DFT results

According to PET-OMAD-S (machine-learned potential), In2Al2N3As (Cm) (-1.2% uniaxial strain along [010]) has a volume of 15.2 Å³ per atom.
At the MACE-MPA-0 (machine-learned potential) level, CuAlC2O6 (R-3) shows a volume of 9.7 Å³ per atom.
According to r²SCAN, orthorhombic ordered Ge0.125Si0.875 (No. 38) has a volume of 20.4 Å³ per atom.
According to GGA-PBEsol, trigonal TaWMo3P5 (No. 156) (-0.8% biaxial strain in the (10-10) plane) has a volume of 14.3 Å³ per atom.
According to r²SCAN, ferroelectric LiNbO3 (-0.5% uniaxial strain along [11-20]) has a volume of 10.5 Å³ per atom. Experiment gives unstrained LiNbO3 (R3c) a volume of 10.63 Å³/atom (293 K, diffraction).
According to PET-OMAD-S+D3(BJ) (machine-learned potential), Mg2SnSiN4 (I-4) (+1% biaxial strain in the (001) plane) has a volume of 12.0 Å³ per atom.
At the PET-OMAD-S (machine-learned potential) level, Li8SnO6 (R-3) shows a volume of 8.7 Å³ per atom. Experimentally, it has a volume of 8.77 Å³/atom (diffraction).
According to GFN1-xTB (tight binding), hexagonal WSeS (No. 187) (-0.75% uniaxial strain along [11-20]) has a volume of 17.8 Å³ per atom.
According to GGA-PBE, trigonal PbCdSe2 (No. 156) has a volume of 34.7 Å³ per atom.
According to GFN1-xTB (tight binding), monoclinic ordered Al0.25Ga0.75As (No. 8) (Cm order with 46% unlike pairs) has a volume of 23.4 Å³ per atom.
According to r²SCAN, MoIr (R-3m) has a volume of 14.9 Å³ per atom. Measurements on MoIr (Pmma) find a volume of 14.64 Å³/atom (diffraction).
According to GGA-PBE, cubic LiY2Al (No. 225) has a volume of 24.3 Å³ per atom.
At the MACE-MPA-0 (machine-learned potential) level, hexagonal Pd4GeTi (No. 187) (at 6 GPa) shows a volume of 14.9 Å³ per atom.
At the PET-OMat-S (machine-learned potential) level, monoclinic BaSnS2 (No. 14) shows a volume of 31.0 Å³ per atom. When it is measured, the volume is 28.57 Å³/atom (diffraction).
At the MACE-MPA-0 (machine-learned potential) level, cubic LiMgPtSn (No. 216) shows a volume of 17.1 Å³ per atom. In the lab, it shows a volume of 16.36 Å³/atom (diffraction).
According to PET-OMat-S (machine-learned potential), hcp La (No. 194) (+2% biaxial strain in the (0001) plane) has a volume of 38.6 Å³ per atom. Experiment gives unstrained La (Fm-3m) a volume of 37.30 Å³/atom (diffraction).
At the PBE+U level, monoclinic EuPt2Ge2 (No. 14) shows a volume of 20.0 Å³ per atom.
According to r²SCAN, hexagonal diamond Sn has a volume of 35.2 Å³ per atom. Measurements on Sn (I41/amd) find a volume of 27.05 Å³/atom (diffraction).
At the EAM (force field) level, trigonal AgCuAl (No. 156) (at 9 GPa) shows a volume of 14.3 Å³ per atom.
According to optB88-vdW, monoclinic AlSe (No. 12) has a volume of 26.8 Å³ per atom.
According to MACE-MPA-0 (machine-learned potential), NbV (Cmmm) has a volume of 15.9 Å³ per atom.
At the GGA-PBE level, monoclinic Cd4SbB3O10 (No. 8) shows a volume of 12.7 Å³ per atom.
At the GGA-PBEsol level, orthorhombic PbBiFeTiO6 (No. 44) shows a volume of 13.1 Å³ per atom.
According to PET-OMat-S (machine-learned potential), monoclinic ordered Zr0.25Ti0.75O2 (No. 6) (-1% uniaxial strain along [100]) has a volume of 18.0 Å³ per atom.